First-principles data

PBE gives rhombohedral O8Si3Ti (No. 166) (50% unlike-species pairs, R-3m ordering) a V/N of 19 Å³ per atom.
rev-vdW-DF2 predicts that rhombohedral CPbSiSn (No. 160) (lattice fixed to that of GeSiCSn) has a D(E) averaged from about 0.2 eV below to about 0.2 eV above E_F of 0.333 states/eV per atom and a mean magnitude of the group velocity on the Fermi surface of 9.263 10⁵ m/s.
rVV10 gives tetragonal CaO2Sn (No. 99) a hole effective mass (harmonic mean over directions) of 1.206 m_e.
HSE06@PBE predicts that hexagonal ordered W0.5Mo0.5Se2 (No. 187) (biaxially strained by -1% in the (0001) plane) has a computed smallest valence-to-conduction band gap at the same k-point of 2.086 eV. In the lab, unstrained W0.5Mo0.5Se2 (alloy, P63/mmc) shows a smallest direct gap of 1.56 eV (optical absorption at room temperature).